Computed values

Q: What does AM05 give for hexagonal close-packed elemental magnesium?
A: The volume per atom is 22.6 Å3/atom.
In the lab, it shows a volume of 23.24 Å³/atom (diffraction).

Task: estimate the mBEEF result for trigonal Ga₃PSb₂ in No. 156 (remark: doubtful: the cell may not be fully relaxed).
Answer: volume per atom 25.8 Å3/atom

Task: estimate the HSE06 result for tetragonal Co₂IrAl₃ in No. 123.
Answer: volume per atom 12.1 Å3/atom

Task: estimate the r2SCAN result for orthorhombic KBeBr₃ in No. 36.
Answer: volume per atom 30.9 Å3/atom

Task: estimate the SG4 result for trigonal CdZn₅Se₃Te₃ in No. 156.
Answer: volume per atom 26.0 Å3/atom

Q: What does r2SCAN give for monoclinic Cs₂SnCd₂Te₄ in No. 12?
A: The volume per atom is 38.9 Å3/atom.

Q: What does HSEsol give for MgPdNiIn in F-43m?
A: The volume per atom is 15.1 Å3/atom.

Task: estimate the PBEsol+D3 result for monoclinic Zn₂PbSeS₃ in No. 8.
Answer: volume per atom 22.2 Å3/atom

Task: estimate the HSE06+D3 result for Br3F in Cmc21 (at 2 GPa).
Answer: volume per atom 25.5 Å3/atom

Q: What does PBEsol give for hexagonal NiVP₂ in No. 194?
A: The volume per atom is 12.6 Å3/atom.

Q: What does HISS give for triclinic Mg₃Hf₄Zr₂ in No. 2 (under an applied pressure of 3 GPa)?
A: The volume per atom is 22.3 Å3/atom.

Q: What does PBEsol give for tetragonal K₂TeCl₄I₂ in No. 139 (under an applied pressure of 4.5 GPa)?
A: The volume per atom is 27.6 Å3/atom.

Task: estimate the MACE-MPA-0 (machine-learned potential) result for tetragonal aluminum orthoarsenate (AlAsO₄) in No. 141.
Answer: volume per atom 10.2 Å3/atom
Measurements on AlAsO4 (P3121) find a volume of 13.66 Å³/atom (diffraction).

Q: What does PET-OMAD-S (machine-learned potential) give for tetragonal MgZr₂Rh in No. 99?
A: The volume per atom is 19.1 Å3/atom.

Task: estimate the PET-OMat-S (machine-learned potential) result for cubic CrFe₄Ni in No. 216.
Answer: volume per atom 11.7 Å3/atom

Task: estimate the r2SCAN result for orthorhombic GeSi₇ in No. 25 (uniaxially strained by +1% along [001]).
Answer: volume per atom 20.5 Å3/atom